DFT results

magnesium silicon arsenide (MgSiAs2) (R-3m, rhombohedral), biaxial ε∥ = +3%, (0001) plane by PBE (remark: without LO-TO splitting) => top zone-centre optical mode 278 cm-1
indium gallium arsenide In2GaAs3 (I-4m2, tetragonal), lattice parameters set to In2GaSb3 values by PBEsol (remark: without LO-TO splitting) => top zone-centre optical mode 187 cm-1
gallium niobium carbide GaNbC2 (P63mc, hexagonal), lattice parameters set to GaVC2 values by PBEsol (remark: without LO-TO splitting) => top zone-centre optical mode 814 cm-1
CuAu-type InGaAs2, biaxial ε∥ = +0.75%, (001) plane by PBE (remark: without LO-TO splitting) => top zone-centre optical mode 220 cm-1
Sn2CGe (Pmm2, orthorhombic) by PBE (remark: without LO-TO splitting) => top zone-centre optical mode 615 cm-1
wurtzite gallium monoarsenide by LDA (remark: without LO-TO splitting) => top zone-centre optical mode 274 cm-1; vs observed: GaAs (P63mc): highest zone-centre phonon = 267 cm⁻¹ (nanostructure, Raman scattering at room temperature)
strontium zirconium niobium oxide Sr2ZrNbO6 (P4/mmm, tetragonal) by SevenNet-l3i5 (machine-learned potential) (remark: without LO-TO splitting) => top zone-centre optical mode 662 cm-1
AlB3N2P2 (P-6m2, hexagonal) by GFN1-xTB (tight binding) (remark: without LO-TO splitting) => top zone-centre optical mode 939 cm-1